Crystal & Symmetry & System & Functional & Result & expt. \\
\hline
Al2Ga4N5P & P3m1 & - & PBE & lattice constant a 3.284 Å; lattice constant c 16.27 Å & - \\
ordered Ta0.75Nb0.25C & Cmmm & P-on-C substitution (next to 1 Nb and 5 Ta), substituted fraction x = 1/16 & PBE & lattice constant a 6.402 Å; lattice constant b 9.037 Å; lattice constant c 3.198 Å; mean distance from the doped site to its 6 nearest neighbours 2.430 Å; change in volume per atom 2.897 % & - \\
N6Nb2Ti3Zr & P4/mmm & C-on-N substitution (next to 6 Ti), 4.17% C-doped & r2SCAN & lattice constant a 3.099 Å; lattice constant c 13.05 Å; mean distance from the doped site to its 6 nearest neighbours 2.134 Å; change in volume per atom 0.183 % & - \\
In4NP3 & R3m & - & PBE & lattice constant a 4.062 Å; lattice constant c 39.91 Å; density 4.946 g/cm³; mean distance to the nearest neighbour 2.430 Å; shortest distance between two atoms 2.190 Å & - \\
MoSSe & - & vanadium-on-Mo substitution in a sheet, substituted fraction x = 1/12 & PBE & lattice constant a 3.258 Å; height between the outermost atoms 3.234 Å; mean distance from the doped site to its 6 nearest neighbours 2.437 Å; change in area per atom 0.514 % & - \\
Hf3NZn & Cmcm & O-on-N substitution, substituted fraction x = 1/6 & r2SCAN & lattice constant a 3.321 Å; lattice constant b 11.19 Å; lattice constant c 8.764 Å; mean distance from the doped site to its 6 nearest neighbours 2.272 Å; change in volume per atom -0.137 % & - \\
TaNbN2 & P-6 & W substituting for Ta (3-fold site), 16.7% W & r2SCAN & lattice constant a 5.215 Å; lattice constant c 5.815 Å; mean distance from the doped site to its 3 nearest neighbours 1.999 Å; change in volume per atom -0.363 % & - \\
Fe2AsI & P4mm & - & rev-vdW-DF2 & lattice constant a 3.589 Å; lattice constant c 6.132 Å; density 6.593 g/cm³; mean distance to the nearest neighbour 2.477 Å; mean spacing of the layers 6.132 Å & - \\
RuTa2W & P4/mmm & Hf-on-Ta substitution, substituted fraction x = 1/16 & PBEsol & lattice constant a 3.177 Å; lattice constant c 6.370 Å; mean distance from the doped site to its 8 nearest neighbours 2.779 Å; change in volume per atom 0.423 % & - \\
Ag2C2MgO6 & P-1 & - & PBEsol & lattice constant a 4.952 Å; lattice constant b 4.952 Å; lattice constant c 6.329 Å; density 4.986 g/cm³; mean distance to the nearest neighbour 1.559 Å; mean distance from Ag to its 3 nearest neighbours 2.360 Å & - \\
LiYHfZr & P3m1 & - & PBEsol & lattice constant a 3.220 Å; lattice constant c 10.60 Å & - \\
GeS2Sb2Te2 & R3m & - & rev-vdW-DF2 & lattice constant a 4.092 Å; lattice constant c 39.07 Å & - \\
L12 ScPt3 & Pm-3m & - & PBE & lattice constant a 4.004 Å & a = 3.954 Å (diffraction) \\
ISbSe & Pnma & S-on-I substitution, substituted fraction x = 1/8 & PBE+D3(BJ) & lattice constant a 8.623 Å; lattice constant b 4.067 Å; lattice constant c 10.38 Å; mean distance from the doped site to its 2 nearest neighbours 2.572 Å; change in volume per atom -1.400 % & - \\
VCoSi & F-43m & Pd substituting for Co, 12.5% Pd & r2SCAN & lattice constant a 5.427 Å; mean distance from the doped site to its 8 nearest neighbours 2.448 Å; change in volume per atom 2.606 % & - \\
ordered Sn0.25Si0.75C & P-43m & Bi-on-Sn substitution, substituted fraction x = 1/8 & r2SCAN & lattice constant a 4.533 Å; mean distance from the doped site to its 4 nearest neighbours 2.158 Å; change in volume per atom 0.488 % & - \\